| Compound | Space group | Case | Theory | Remark | Result | experimental value |
|---|---|---|---|---|---|---|
| HfTi2SiO8 | Imm2 | - | HSE06 | - | theoretical widest gap near the Fermi level 3.375 eV; theoretical gap between filled and empty levels 3.375 eV | - |
| Mg2AgGeTe4 | I-42m | Ga substituting for Ge, 1 in 5 | HSE06 | - | substitution energy -1.64 eV | - |
| Ag3K3Sb2 | R-3m, rhombohedral | neutral interstitial potassium (K_i), 32-atom cell, from the pure elements | r²SCAN+rVV10 | - | formation energy 1.02 eV | - |
| FeHfP | Pnma, orthorhombic | substitutional carbon on the phosphorus site (C_P), 1 in 8 | r²SCAN+SOC | - | density of states within about 0.4 eV of the Fermi level 0.623 states/eV per atom | - |
| CdMgS2 | P3m1, trigonal | neutral interstitial magnesium (Mg_i), 32-atom cell, from the pure elements | PBEsol | - | formation energy 1.26 eV | - |
| ScZr12Zn3 | P4/mmm | Hf substituting for Zr (site 3 of 5), 1 in 24 | PBEsol | - | substitution energy 0.12 eV | - |
| AlGa2Pd2 | P-3m1, trigonal | (11-20) slab, 8.4 Å film | PET-OMat-S (machine-learned potential) | - | surface energy 1.01 J/m² | - |
| N3Zr4 | I4/mmm, tetragonal | neutral interstitial carbon atom (C_i), 35-atom cell, N-rich | HSE06 | doubtful: it includes the strain energy of another functional's geometry | formation energy -2.82 eV | - |
| MgZn2S2Se | P3m1 | - | HSE06 | - | theoretical widest gap near the Fermi level 2.905 eV; theoretical gap between filled and empty levels 2.905 eV | - |
| Ti2Mo3 | R-3m | (11-20) surface, 11.0 Å film | r2SCAN | - | surface energy 2.51 J/m² | - |
| tetragonal zircon bismuth orthovanadate | - | substitutional gadolinium on the bismuth site (Gd_Bi), 1 in 6 | r2SCAN | doubtful: it includes the strain energy of another functional's geometry | substitution energy -6.79 eV | - |
| S2TeZn3 | P3m1, trigonal | substitutional iodine on the sulfur site (I_S) (site 1 of 2), 5.56% I | r2SCAN | - | lattice constant a 4.030 Å; lattice constant c 9.823 Å; mean distance from the doped site to its 4 nearest neighbours 2.821 Å; change in volume per atom 2.709 % | - |
| Zr4GaPN2 | P-6m2 | neutral Ga-on-N antisite, 32-atom cell, from the pure elements | PBEsol | - | formation energy 5.48 eV | - |
| As3Ga5Sb2 | I-4m2, tetragonal | (100) slab, 8.3 Å film | r2SCAN | - | surface energy 0.61 J/m² | - |
| GaIn2Mg7 | P3m1, trigonal | - | AM05 | - | density of states within about 0.4 eV of the Fermi level 0.362 states/eV per atom | - |
| BiIrTh | - | slab model of the (110) surface, about 7 Å thick, with La for the outermost Th | HSEsol | - | theoretical band gap 0.00 eV | - |
| ZrIrAs | Imm2 | (100) surface, 6.2 Å film | r2SCAN | - | surface energy 1.71 J/m² | - |
| Ba2PtSi | Amm2, orthorhombic | (010) slab, 5.0 Å film | PET-OMat-S (machine-learned potential) | - | surface energy 0.31 J/m² | - |
| Cd3Mg2Te5 | Cm, monoclinic | substitutional manganese on the cadmium site (Mn_Cd) (site 1 of 3), 1 in 9 | r²SCAN50 | - | theoretical widest gap near the Fermi level 4.535 eV; theoretical gap between filled and empty levels 4.535 eV; net spin moment of the cell 5 μB; largest spin moment on one atom 4.625 μB | Cd0.6Mg0.4Te (alloy, F-43m): band gap = 2.35 eV (film, 5 K) |
| RhTi2 | I4/mmm, tetragonal | substitutional hafnium on the rhodium site (Hf_Rh), 1 in 9 | HSE06 | - | density of states within about 0.4 eV of the Fermi level 0.564 states/eV per atom | - |
| CdHg2SeTe2 | Cm, monoclinic | neutral interstitial cadmium (Cd_i), 36-atom cell | LDA | doubtful | net spin moment of the cell 0.000 μB | - |
| Ag4Al5 | P-1, triclinic | (010) slab, 8.5 Å film | HSE06 | doubtful: it includes the strain energy of another functional's geometry | surface energy 0.85 J/m² | - |
| Bi2RhY | P4/nmm, tetragonal | - | PBEsol | - | volume 23.8 Å³ per atom | - |
| α-lead(IV) oxide | - | (010) slab, 8.9 Å film | r2SCAN | - | theoretical smallest direct gap 0.658 eV | - |
| Bi2Sb2Se3Te3 | C2/m | neutral Se interstitial, 30-atom cell, from the pure elements | MACE-MPA-0+D3(BJ) (machine-learned potential) | - | formation energy 1.11 eV | - |
| Ir4Mn | I4/m, tetragonal | - | r2SCAN | not the ground state | bulk modulus 297 GPa | - |
| In8Te2Se3S3 | Pm | Ge substituting for In (site 3 of 8), 1 in 16 | r2SCAN | doubtful: the moment doesn't fit the electron count, so bands are partly filled on this k-mesh | net spin moment of the cell 0.556 μB; largest spin moment on one atom 0.082 μB | - |
| Sn5Te7 | P-3m1, trigonal | substitutional antimony on the tin site (Sb_Sn) (site 3 of 3), 20% Sb | HISS | - | density of states within about 0.4 eV of the Fermi level 0.424 states/eV per atom | - |
| InPtSr | P-62m, hexagonal | - | SOGGA | - | density of states within about 0.2 eV of the Fermi level 0.556 states/eV per atom | - |
| Br5Fr4Rb | Immm, orthorhombic | - | r²SCAN+rVV10 | - | theoretical band gap 4.38 eV | - |
| Co3NiPt3 | R3m, rhombohedral | (11-20) slab, 5.3 Å film | PBEsol | - | density of states within about 0.2 eV of the Fermi level 1.319 states/eV per atom; spin polarisation near the Fermi level -58.12 %; largest spin moment on one atom 2.104 μB | - |
| AgCu4 | C2/m, monoclinic | (001) slab, 4.1 Å film | MACE-MPA-0 (machine-learned potential) | - | surface energy 1.45 J/m² | - |